formula & space group & system & functional & result & measured \\
\hline
orthorhombic IrSi & - & - & PBE & lattice constant a 5.575 Å; lattice constant b 3.271 Å; lattice constant c 6.312 Å; density 12.71 g/cm³; mean distance to the nearest neighbour 2.423 Å; shortest distance from Ir to its first shell of neighbours 2.423 Å & a = 5.546 Å (powder, on the paper's own axes), density 13.1 g/cm³ \\
In & I$\bar{4}$3d, No. 220 & (001) plane strained biaxially by -3% & PBEsol & volume 25.5 Å³/atom & unstrained In (I4/mmm): volume 26.14 Å³/atom (diffraction) \\
GeTiO$_4$ & P$\bar{4}$2$_1$m, No. 113 & (001) plane strained biaxially by +0.8% & PBE & lattice constant a 4.587 Å; lattice constant c 5.900 Å; density 4.935 g/cm³; mean distance to the nearest neighbour 1.922 Å; shortest distance from O to its first shell of neighbours 1.908 Å; longest distance from O to its first shell of neighbours 2.004 Å & - \\
ordered Al$_{0.5}$Ga$_{0.5}$N & P4/mmm, No. 123 & uniaxially strained by -0.5% along [110] & PBEsol & lowest optical phonon at the zone centre (negative if imaginary) 220.1 cm⁻¹; mean electronic relative permittivity 6.482 & Al0.5Ga0.5N (alloy, P63mc): electronic permittivity 4.4 (film, in the basal plane, infrared ellipsometry) \\
LiZnMnF6 & P321 & - & r2SCAN & magnetic moment 0.45 μB/atom & - \\
hexagonal LiI & - & - & r2SCAN & formation energy -1.52 eV/atom & LiI (cubic, Fm-3m): formation enthalpy -271 kJ/mol \\
Na$_3$H$_6$PO$_7$ & R3, No. 146 & - & PBE & density 2.268 g/cm³; mean distance to the nearest neighbour 1.403 Å; lattice constant a 8.475 Å; lattice constant c 7.699 Å; mean distance from the P site to its 4 nearest neighbours 1.566 Å & - \\
ordered In$_{0.5}$Ga$_{1.5}$O$_3$ & R3, No. 146 & (0001) plane strained biaxially by -1.5% & HSE06@PBE & computed band gap 4.25 eV & In0.5Ga1.5O3 (alloy): band gap 4.55 eV (PLD film) \\
BaAl2SnO6 & R32 & - & PBEsol & formation energy -2.44 eV/atom & - \\
cubic perovskite RbMnF$_3$ & - & - & LDA+U & largest spin moment on one atom 4.617 μB & - \\
NaCrN$_2$ & I$\bar{4}$2d, No. 122 & (001) plane strained biaxially by +1.6% & r2SCAN & density of states within about 0.2 eV of the Fermi level 0.279 states/eV per atom; spin polarisation near the Fermi level 100 %; largest spin moment on one atom 1.319 μB & - \\
Fe$_2$CoCu & P2/m, No. 10 & (001) plane strained biaxially by +1.2% & PBEsol & magnetic moment 1.69 μB/atom & - \\